With HSE06, we obtain for monoclinic Cu₂SiS₃ (Cc) a calculated minimum direct energy gap of 2.51 eV. As measured, it has a band gap of 2.56 eV (powder).
With r2SCAN, we obtain for LuAlO3 (P63/mmc) a density of 7.35 g/cc, an E_compound − E_competing phases of 83 meV atom⁻¹ and a cohesion energy of 6.82 eV atom⁻¹. Experiment gives LuAlO3 (Pnma) a density of 8.4 g/cm³ (298 K, Ce-activated).